Simulation summary

VSnO2 in R-3m; LDA; electronic DOS in a window of about ±0.2 eV centered on the Fermi energy: 0.940 states/eV per atom; Fermi-surface average of vF: 2.123 10⁵ m/s; spin polarization ratio near the Fermi energy: 89.48 %; highest spin magnetic moment among all atomic sites: 1.676 μ_B
Ni4ZnGaN2 in P-6m2, No. 187; HSE06; electronic DOS in a window of about ±0.2 eV centered on the Fermi energy: 0.430 states/eV per atom
CaAuSb in P6_3mc, No. 186, +1.6% biaxial strain in the (10-10) plane; WC; electronic DOS in a window of about ±0.2 eV centered on the Fermi energy: 0.046 states/eV per atom; strain energy Es: 3.619 meV per atom; mean in-plane stress σ∥ (positive = tensile): 1.474 GPa
Ca2CuO3 in Immm, at 5 GPa; PBEsol; electronic DOS in a window of about ±0.2 eV centered on the Fermi energy: 0.114 states/eV per atom
MnIr2 in Cmcm, No. 63; HSE06 (remark: not the ground state; doubtful); electronic DOS in a window of about ±0.2 eV centered on the Fermi energy: 0.747 states/eV per atom
W4MoN5 in P-6m2; revTPSS; electronic DOS in a window of about ±0.2 eV centered on the Fermi energy: 0.530 states/eV per atom
Fe3Si in Fm-3m; PBEsol; electronic DOS in a window of about ±0.2 eV centered on the Fermi energy: 0.874 states/eV per atom; Fermi-surface average of vF: 2.161 10⁵ m/s; spin polarization ratio near the Fermi energy: 7.19 %; Hill-averaged shear modulus GH: 110.6 GPa; E_VRH: 285.7 GPa; elastic stiffness constant C11: 312.7 GPa; vs lab value: shear modulus 88 GPa (experimental value quoted from Rausch and Kayser), Young's modulus 200 GPa (polycrystal, 293 K, flexural resonance), C11 232 GPa (single crystal, 293 K, ultrasonic)
Zr3AlN in Cmcm, No. 63, +1% uniaxial strain along [010]; HSE06; electronic DOS in a window of about ±0.2 eV centered on the Fermi energy: 0.390 states/eV per atom
In3PAs2 in P4/mmm, No. 123, on the lattice of In3PSb2; LDA; electronic DOS in a window of about ±0.2 eV centered on the Fermi energy: 0.683 states/eV per atom
Mo4Au in Fmmm; optB88-vdW; electronic DOS in a window of about ±0.2 eV centered on the Fermi energy: 0.660 states/eV per atom
Au4BSi in C2/m; r²SCAN; electronic DOS in a window of about ±0.2 eV centered on the Fermi energy: 0.263 states/eV per atom
TaNbMoS6 in Cm, No. 8; LDA (remark: doubtful); electronic DOS in a window of about ±0.2 eV centered on the Fermi energy: 0.325 states/eV per atom
Ni4Cu3Zn in I4/mmm, -0.8% biaxial strain in the (100) plane; r²SCAN (remark: doubtful: the average over energy may be far from the value at the Fermi level itself, and can even change the other way); electronic DOS in a window of about ±0.2 eV centered on the Fermi energy: 1.144 states/eV per atom
Ru2RhNi2Ga5 in R-3m, No. 166, -0.5% uniaxial strain along [0001]; rSCAN; electronic DOS in a window of about ±0.2 eV centered on the Fermi energy: 0.387 states/eV per atom
MoV2C in Cmcm, No. 63; PBEsol; electronic DOS in a window of about ±0.2 eV centered on the Fermi energy: 0.512 states/eV per atom
SmB5C in P4mm, No. 99; PBEsol; electronic DOS in a window of about ±0.2 eV centered on the Fermi energy: 1.400 states/eV per atom; spin polarization ratio near the Fermi energy: 91.37 %; highest spin magnetic moment among all atomic sites: 5.502 μ_B
MoAs2 in Cmc21; SCAN; electronic DOS in a window of about ±0.2 eV centered on the Fermi energy: 0.164 states/eV per atom
RhAgCu2 in Pmm2, No. 25; r²SCAN+SOC; electronic DOS in a window of about ±0.2 eV centered on the Fermi energy: 0.665 states/eV per atom
UAgGa in P6_3/mmc, No. 194; PBEsol+D3(BJ)-ATM; electronic DOS in a window of about ±0.2 eV centered on the Fermi energy: 1.331 states/eV per atom; spin polarization ratio near the Fermi energy: 48.03 %; highest spin magnetic moment among all atomic sites: 2.107 μ_B
Sc3Zn4Si2 in P-62m, No. 189; HSE06; electronic DOS in a window of about ±0.2 eV centered on the Fermi energy: 0.284 states/eV per atom; Hill-averaged shear modulus GH: 78.32 GPa; E_VRH: 185.5 GPa; elastic stiffness constant C11: 189.5 GPa; elastic stiffness constant C12: 41.98 GPa; elastic stiffness constant C13: 59.45 GPa
Cu4AuIn in C2/m; LDA; electronic DOS in a window of about ±0.2 eV centered on the Fermi energy: 0.304 states/eV per atom
BaNiGe3 in I4mm; r²SCAN; electronic DOS in a window of about ±0.2 eV centered on the Fermi energy: 0.350 states/eV per atom
Zr2VS4Te2 in Cm, No. 8; BEEF-vdW; electronic DOS in a window of about ±0.2 eV centered on the Fermi energy: 0.473 states/eV per atom; spin polarization ratio near the Fermi energy: 79.40 %; highest spin magnetic moment among all atomic sites: 1.298 μ_B
ordered CoGa0.2Al0.8 in P4/mmm, No. 123; WC; electronic DOS in a window of about ±0.2 eV centered on the Fermi energy: 0.504 states/eV per atom
NbSn2S3Se3 in R3, No. 146; TASK; electronic DOS in a window of about ±0.2 eV centered on the Fermi energy: 0.220 states/eV per atom
SrIrIn2 in Cmcm, No. 63; LDA; electronic DOS in a window of about ±0.2 eV centered on the Fermi energy: 0.510 states/eV per atom
La2Ni4PdSi3 in P-4m2, No. 115; r²SCAN; electronic DOS in a window of about ±0.2 eV centered on the Fermi energy: 0.701 states/eV per atom
Ta3Ni5 in Cmmm, No. 65; PBEsol; electronic DOS in a window of about ±0.2 eV centered on the Fermi energy: 0.613 states/eV per atom
MoSi4C5 in R3m, No. 160; LDA; electronic DOS in a window of about ±0.2 eV centered on the Fermi energy: 0.136 states/eV per atom
ordered Cd0.4Hg0.6S0.6Se0.4 in R-3m, No. 166, on the lattice of Cd2Pb3S3Se2; r²SCAN; electronic DOS in a window of about ±0.2 eV centered on the Fermi energy: 0.414 states/eV per atom
eta-AuSn4 in Ccce, No. 68, +2.4% uniaxial strain along [100]; revTPSS; electronic DOS in a window of about ±0.2 eV centered on the Fermi energy: 0.470 states/eV per atom
Lu5IrIn4 in P4/mmm, on the lattice of Sc5IrIn4; PBEsol; electronic DOS in a window of about ±0.2 eV centered on the Fermi energy: 0.685 states/eV per atom